First-principles data

formula & space group & case & method & work function Φ [eV] & experiment \\
\hline
bct Sn & I4/mmm & (101) surface, 10.3 Å film & WC & 4.22 & Sn (I41/amd): work function = 4.42 eV \\
Sc3BiTe2 & Immm & (001) surface, 12.4 Å film & optB86b-vdW & 3.47 & - \\
NiMnGe (001) surface & Pnma, No. 62 & 3.5 Å thin film & PBEsol & 4.30 & - \\
AgHfSc (001) surface & Pnma, No. 62 & 6.0 Å thin film & WC & 3.78 & - \\
AuPtMg$_2$Ba (100) surface & I4mm, No. 107 & 8.7 Å thin film & HSE06 & 3.19 & - \\
Ti$_5$Sb (010) surface & Cmmm, No. 65 & 6.5 Å thin film & PBEsol & 4.52 & - \\
MgScRhPd & F-43m & (110) surface, 8.9 Å film & r2SCAN & 4.05 & - \\
Cu$_3$Ni (100) surface & I4/mmm, No. 139 & 3.6 Å thin film & HSE06 & 4.71 & - \\
MoW$_2$ (101) surface & I4/mmm, No. 139 & 11.9 Å thin film & r²SCAN+SOC & 4.11 & - \\
Ca2RuGa3 & P63/mmc & (10-10) surface, 4.7 Å film & HSE06 & 2.54 & - \\
HfTiN2 & P63/mmc & (11-20) surface, 7.7 Å film & mBEEF & 3.56 & - \\
Zn$_2$Ni$_3$La & - & (110)-oriented slab, around 12 Å in thickness, indices relative to the ordered structure's axes, outermost Ni exchanged for Cu & r2SCAN & 3.55 & - \\